Computed values

HfMo2Si2C5 in R3m by PBEsol -> volume 12.3 Å3/atom
Ga3AlPAs3 in Pmm2 by PET-OMAD-S (machine-learned potential) -> volume 22.1 Å3/atom
Sr2TlInCl2Br4 in Pm by r2SCAN -> volume 34.6 Å3/atom
SrCrF6 in P312 by HISS -> volume 15.7 Å3/atom [measured: SrCrF6 (R-3m): volume = 12.52 Å³/atom (diffraction)]